Simulation summary

cubic Ni1 Ru7 (Im-3m)
functional: GFN1-xTB (tight binding)
c11: -10.16 GPa
c12: 247.1 GPa
c44: 31.17 GPa

CuInS2 (P3m1), on the lattice of CuInSe2
functional: PET-MAD-S 1.6 (machine-learned potential)
remark: without LO-TO splitting
top zone-centre optical mode: 315 1/cm
observed: unstrained CuInS2 (I-42d): highest zone-centre phonon 328 cm⁻¹ (infrared spectroscopy)

Pb2SnS2Te (Immm)
functional: PET-OMat-S (machine-learned potential)
remark: without LO-TO splitting
top zone-centre optical mode: 177 1/cm

tetragonal Mo1 O6 W1 (P4cc), -0.75% [001] uniaxial strain
functional: DFT (PBEsol)
average strain perpendicular to the loading direction: 0.119 %